DFT results

When a hexagonal SnGe(101̄0) slab (P6₃mc, no. 186) (hydrogen-terminated film, 11.2 Å thick) is calculated with LDA, the E_vac − E_CBM is 4.23 eV. We ran PBEsol on a monoclinic Rb₂CdZn₂S₄(010) slab (C2/m, no. 12) (thickness t = 3.9 Å) and found that its E_surf is 0.34 J/m^2. We ran r2SCAN on orthorhombic Sc₂ZrNiCu₂Al₃ (Amm2, no. 38) and found that its a is 3.554 Å, its unit-cell edge length b is 11.99 Å, its unit-cell edge length c is 6.864 Å, its ρ_calc is 5.087 g cm⁻³, its mean nearest-neighbour distance is 2.590 Å and its mean bond length at the Al site for 12-fold coordination is 2.845 Å. When cubic NaAg₃S₂ (Fd3̄m, no. 227) is calculated with r2SCAN, the a is 12.41 Å. Experimentally, it has a = 12.36 Å (polycrystal, 300 K, powder X-ray diffraction). We ran MACE-MPA-0 (machine-learned potential) on a triclinic CuTa₂O₆(001) slab (P1̄, no. 2) (thickness t = 11.9 Å) (remark: not the ground state) and found that its E_surf is 1.20 J/m^2. We ran PBEsol on orthorhombic Cd₆SSe₅ (Cmmm, no. 65) and found that its atomic volume is 21.9 Å³ per atom. When monoclinic Li₂H₆S₃O (Cm, no. 8) is calculated with rev-vdW-DF2, the formation energy from the elements is -0.65 eV/atom. We ran HSE06 on a monoclinic Hf₃Ni₂Si₄(010) slab (C2/m, no. 12) (thickness t = 7.8 Å) and found that its electronic density of states near the Fermi level (within about 0.2 eV) is 0.310 states/eV per atom.